First-principles data

Compound	Space group	Case	experimental value	Theory	Remark	Calculated widest gap in the density of states around E_F [eV]	Calculated energy separation between the highest filled and lowest empty states [eV]
trigonal MoSSe	P3m1	chromium-on-molybdenum substitution (CrMo) (next to 3 S and 3 Se), 1 in every 12 substituted	MoSSe (Janus 1H monolayer, P3m1): optical gap 1.75 eV (monolayer, 77 K, photoluminescence)	GFN1-xTB (tight binding)	doubtful: it relaxed to a cell whose proportions differ from the given one's by over 8%	0.477	0.477
trigonal As4Cu2Mg2Sr3	P-3m1	scandium-on-magnesium substitution (ScMg), 1 in every 8 substituted	-	r2SCAN	-	0.349	0.000